Task: estimate the r2SCAN result for PbHgS2 (R-3m) (at 2 GPa).
Answer: cell volume per atom 23.0 Å³ per atom

Q: What does PBE+D3(BJ) give for In8Te3Se3S2 (P3m1)?
A: The cell volume per atom is 30.8 Å³ per atom.

In the lab, GaAs (F-43m) shows a volume of 22.59 Å³/atom (diffraction).
Q: What does PBE give for zinc-blende GaAs (F-43m)?
A: The cell volume per atom is 24.0 Å³ per atom.

In experiments on unstrained BaTiO3 (P4mm), the volume is 12.85 Å³/atom (diffraction).
Q: What does rigid-ion Morse (force field) give for tetragonal BaTiO3 (P4mm) (+1.5% biaxial strain in the (100) plane) (remark: doubtful)?
A: The cell volume per atom is 13.0 Å³ per atom.

In experiments on unstrained CrB (Cmcm), the volume is 8.50 Å³/atom (diffraction).
Task: estimate the r2SCAN+rVV10 result for CrB (Cmcm) (-2% uniaxial strain along [010]).
Answer: cell volume per atom 8.1 Å³ per atom

Task: estimate the PBEsol result for GaAl4P5 (R3m) (+2% biaxial strain in the (0001) plane).
Answer: cell volume per atom 21.0 Å³ per atom

Q: What does LDA give for InAlO3 (R3c) (+0.5% biaxial strain in the (10-10) plane)?
A: The cell volume per atom is 10.0 Å³ per atom.

Experiment gives unstrained MgSiO3 (P21/c) a volume of 10.61 Å³/atom (diffraction).
Q: What does PBEsol give for clinoenstatite (magnesium metasilicate) (P2_1/c) (+0.8% biaxial strain in the (010) plane)?
A: The cell volume per atom is 10.5 Å³ per atom.

Q: What does PBEsol give for RuNi3Ge2Si2 (Pm) (-2% biaxial strain in the (001) plane)?
A: The cell volume per atom is 12.6 Å³ per atom.

Q: What does SevenNet-0 (machine-learned potential) give for In2GaAlSb4 (P3m1)?
A: The cell volume per atom is 33.3 Å³ per atom.

Task: estimate the PBE result for LaFeSn2 (Cmcm).
Answer: cell volume per atom 24.3 Å³ per atom

Experimentally, LaTaO4 (Cmc21) has a volume of 13.70 Å³/atom (diffraction).
Task: estimate the PBEsol result for lanthanum tantalate (P2/c).
Answer: cell volume per atom 13.6 Å³ per atom